Computed values

Within PBE+D3(BJ), HfPtS4 [P2/m] (remark: without LO-TO splitting) is found to have a highest zone-center phonon of 347 cm⁻¹.

Pb1 Se3 Sn2 [P-3m1] (uniaxially strained by -4.5% along [0001]) was studied in DFT (PBEsol) (remark: without LO-TO splitting), where its highest zone-center phonon equals 157 cm⁻¹.

As1 In3 P1 Sb1 [Imm2] was studied in PET-OMat-S (machine-learned potential) (remark: without LO-TO splitting), where its highest zone-center phonon equals 269 cm⁻¹.

Within PET-OMAD-S (machine-learned potential), Si1 Sn9 [R3m] (remark: without LO-TO splitting) is found to have a highest zone-center phonon of 308 cm⁻¹.

cubic antiperovskite Ca₃NAs (in the unit cell of Ca₃NP) was studied in r2SCAN meta-GGA (remark: without LO-TO splitting), where its highest zone-center phonon equals 393 cm⁻¹.

CuAlTe2 [I-42d] was studied in DFT (PBE) (remark: without LO-TO splitting), where its highest zone-center phonon equals 307 cm⁻¹.

Hf1 N2 Zr1 [P4/mmm] (P = 3 GPa) was studied in SevenNet-0 (machine-learned potential) (remark: without LO-TO splitting), where its highest zone-center phonon equals 378 cm⁻¹.

Within GFN1-xTB (tight binding), a sheet of NbSe2 (remark: without LO-TO splitting) is found to have a highest zone-center phonon of 265 cm⁻¹.

Within DFT-LDA, N2 O1 Zr2 [I4/mmm] (P = 4.5 GPa) (remark: without LO-TO splitting) is found to have a highest zone-center phonon of 810 cm⁻¹.

Within MACE-MPA-0 (machine-learned potential), Mg3RuC4 [Immm] (remark: without LO-TO splitting) is found to have a highest zone-center phonon of 1040 cm⁻¹.

Within DFT (PBE), Li1 Mg2 Pt1 [Fm-3m] (-1% (111) biaxial strain) (remark: without LO-TO splitting) is found to have a highest zone-center phonon of 368 cm⁻¹.

tiemannite (HgSe) was studied in DFT (PBEsol) (remark: without LO-TO splitting), where its highest zone-center phonon equals 127 cm⁻¹. Experiment gives it a highest zone-centre phonon of 132 cm⁻¹ (far-infrared reflectivity).

Within DFT (PBEsol), Sc2 Se2 Te1 [I-4m2] (remark: without LO-TO splitting) is found to have a highest zone-center phonon of 292 cm⁻¹.

Within DFT (PBE), Ru1 Si2 [Fm-3m] (in the unit cell of CoSi₂) (remark: without LO-TO splitting) is found to have a highest zone-center phonon of 386 cm⁻¹.

Cu3TaSe4 [P-43m] was studied in PET-OMat-S (machine-learned potential) (remark: without LO-TO splitting), where its highest zone-center phonon equals 268 cm⁻¹.

As1 Mg2 Rb1 S1 [I-4m2] (in the unit cell of RbCd₂AsS) was studied in DFT (PBE) (remark: without LO-TO splitting), where its highest zone-center phonon equals 334 cm⁻¹.